Computed values

compound, space group, functional, atomic volume [Å³/atom], experiment
LiAlH4 (lithium aluminum hydride), Cc, r2SCAN, 15.7, LiAlH4 (P21/c): volume 11.47 Å³/atom (diffraction)
FeAl3 (iron trialuminide), P63/mmc, r2SCAN, 14.1, -
CrScSi2S6, P2/c, PBE, 23.2, -
PdAg2Cl6, P-31m, r2SCAN, 26.2, -
PtNi5Ti2, Cmcm, PBE, 12.4, -
C5H2N2Cl6, C2, r2SCAN+D4, 17.2, -
Heusler AlNbCo2, Fm-3m, r2SCAN+rVV10, 13.0, -
Mg4LaSi3, P4/mmm, r2SCAN, 21.4, -
PbHfCl6, P-31c, r2SCAN+rVV10, 27.2, -
LuSrO2Br, Cmcm, PBE, 21.7, -
SrBi2O4Cl, P4/mmm, r2SCAN+rVV10, 17.6, -
Au2Rb4O, I4/mmm, r2SCAN, 37.0, -
Th4BiPbN4, Cmme, r2SCAN+rVV10, 23.3, -
Ni2TiMgSi2, P21/m, r2SCAN, 13.4, -
MnTlF4, C2/c, PBE, 16.6, -
Zn4AuCu3, Im-3m, r2SCAN, 13.4, -
AgCs2BSe4, P-1, r2SCAN+rVV10, 35.7, -
WRbF7, R3m, HSE06, 22.4, -
BiPt2K, P63/mmc, r2SCAN, 28.5, -
Ge3Sb2O9, P63/m, r2SCAN+rVV10, 14.7, volume 14.83 Å³/atom (diffraction)
LiReO4 (lithium perrhenate), F-43m, r2SCAN+U, 25.1, LiReO4 (P-1): volume 14.47 Å³/atom (diffraction)
vacancy-ordered double perovskite cesium hexachlorostannate, -, HSEsol, 31.2, volume 30.97 Å³/atom (diffraction)
zinc-blende copper(I) bromide, -, r2SCAN, 22.6, volume 23.03 Å³/atom (diffraction)
SnBaS3, C2221, r2SCAN+rVV10, 28.6, -
LuTaO4, P-1, PBEsol, 11.6, LuTaO4 (P2/c): volume 11.92 Å³/atom (diffraction)
SnKF4, P4/mmm, PBE, 15.9, -
Ni3Li, Pm-3m, r2SCAN, 10.5, -
Fe4I2Cl13, P-1, r2SCAN+rVV10, 25.4, -
AlNaCs2Br6, Fm-3m, HSE06, 33.2, -
AlLi2NaF6, R3, r2SCAN, 10.2, -
ZrCsCl3, P-6m2, r2SCAN, 29.6, -
InOF, Fddd, r2SCAN, 13.2, volume 12.48 Å³/atom (diffraction)